| crystal | symmetry | system | theory | remark | result | lab value |
|---|---|---|---|---|---|---|
| Ca2Rh2Zn | Immm | - | HISS | doubtful: it relaxed to a cell whose proportions differ from the given one's by over 8% | lowest zone-center optical phonon frequency (negative if imaginary) 110.5 cm^-1 | - |
| orthorhombic LaInO3 | Pnma | -2.25% uniaxial strain along [100] | PBEsol | - | computed smallest valence-to-conduction band gap at the same k-point 2.889 eV | - |
| w-BN | P63mc | +1% biaxial strain in the (11-20) plane, other dimensions held | non-SCC DFTB (tight binding) | - | computed smallest valence-to-conduction band gap at the same k-point 8.541 eV | BN (hexagonal (layered), P63/mmc): smallest direct gap = 6.42 eV (film, 300 K, photocurrent excitation spectroscopy) |
| tetragonal ScRh2Ag | No. 123 | - | HSE06 | - | stiffness matrix element C13 138.8 GPa; stiffness matrix element C33 215.1 GPa; stiffness matrix element C44 89.73 GPa; Poisson's ratio from the Hill-averaged bulk and shear moduli 0.323; longitudinal wave velocity of the polycrystalline aggregate 5.082 km s⁻¹; polycrystalline transverse sound velocity 2.599 km s⁻¹ | - |
| L12 MnNi3 | - | +2% [001] uniaxial strain | r²SCAN+rVV10 | - | computed E_gap 0.00 eV | unstrained MnNi3 (ordered fcc, Pm-3m): band gap = 0 eV (metallic, no gap) |
| In2GaPAs2 | I-4m2 | - | TASK | - | mh* (harmonic average over directions) 0.150 mₑ | - |
| Au3PSe4 | I-42m | - | SCAN | doubtful: it includes the strain energy of another functional's geometry | E_f 0.08 eV/atom | - |
| rhombohedral LaTaAs2 | No. 166 | same cell size and shape as LaHfAs2 | PBEsol | - | DOS within ~0.2 eV of EF 0.426 states/eV per atom; ⟨vF⟩ 3.968 10⁵ m/s; direction-averaged Drude plasma frequency 2.933 eV; ωp (basal plane) 3.111 eV; c-axis unscreened plasma energy 2.541 eV; (ρλ)_avg over directions 23.85 10⁻¹⁶ Ω m² | - |
| tetragonal Ag2CdSiTe4 | No. 121 | - | LDA | doubtful: the gap is so narrow that the bands may be crossed or inverted | computed E_gap 0.12 eV | - |
| hexagonal Pt5In | No. 189 | +1.6% biaxial strain parallel to (0001) | vdW-DF-cx | - | DOS within ~0.2 eV of EF 1.066 states/eV per atom; elastic strain energy 6.485 meV per atom; mean in-plane normal stress in the tension-positive convention 4.016 GPa | - |
| trigonal Tl2Ga2S3Te | No. 156 | at 2 GPa | HSE06+D3(BJ) | - | computed smallest valence-to-conduction band gap at the same k-point 0.742 eV | - |
| rhombohedral Ca3La4O9 | No. 155 | - | PBEsol | without LO-TO splitting | highest-frequency Γ mode without LO–TO splitting 588 cm^-1 | - |